Computed values

| formula | symmetry | case | functional | result | observed |
|---|---|---|---|---|---|
| Rh3BiH | Pm-3m | (111) surface | BEEF-vdW, on RPBE's structures | H adsorption energy (BEEF-vdW) -0.57 eV; adsorption energy ΔE_ads of OOH calculated with the BEEF-vdW functional 3.00 eV; ΔΔE_ads(H − OOH) from DFT with BEEF-vdW -3.57 eV | - |
| Cu2GaBSe4 | I-4, no. 82 | - | HSE06 hybrid DFT | volume 19.5 A^3/atom | - |
| CaBe2Ge2-type SrPd2Sb2 | - | (100) facet | r2SCAN+rVV10 | specific surface energy 0.88 J m-2 | - |
| niobium tungsten boride NbWB | Cmcm, no. 63 | - | r2SCAN meta-GGA | volume 12.9 A^3/atom | - |
| LiMg3Rh2 | Fd-3m | - | r2SCAN meta-GGA | magnetic moment per atom 0.00 Bohr magnetons per atom | - |
| calcium ruthenium silicide Ca2RuSi2 | C2/m, no. 12 | - | r2SCAN meta-GGA | E_f -0.62 eV atom⁻¹ | - |
| Bi2(SeO3)2(SeO4) | C2/c, no. 15 | (310) facet | r2SCAN meta-GGA | ionisation energy 6.77 eV | - |
| barium magnesium tetrafluoride | Cmc21, no. 36 | - | HSE06 hybrid DFT | volume 14.8 A^3/atom | volume 14.44 Å³/atom (100 K, diffraction) |